Calculated properties

HSE06 gives RhPdCuAl [F-43m] a volume of 13.2 Å³/atom.

PBEsol predicts that Mg3ZrIr4 [Im-3m] has a volume of 15.3 Å³/atom.

r²SCAN gives CdGaSn2 [P4/mmm] a volume of 23.8 Å³/atom.

r²SCAN gives CsCaSbCl6 [P312] a volume of 36.9 Å³/atom.

PBEsol gives BaTiAs2 [P6_3/mmc] (+2.4% (0001) biaxial strain) a volume of 24.2 Å³/atom.

MS2 predicts that cubic perovskite YAlO3 has a volume of 10.0 Å³/atom. Experiment gives YAlO3 (P63/mmc) a volume of 12.34 Å³/atom (diffraction).

SCAN gives RuB [P-6m2] (+1% biaxial strain in the (10-10) plane) a volume of 10.1 Å³/atom.

r²SCAN+SOC predicts that Au2HgSiTe4 [I-42m] has a volume of 30.7 Å³/atom.